1. w-BN (space group P63mc), at 2.5 GPa: HSE06@PBE calculated lowest direct bandgap 10.03 eV; vs expt.: BN (hexagonal layered, P63/mmc): smallest direct gap 6.36 eV (film, 300 K, photocurrent excitation spectroscopy)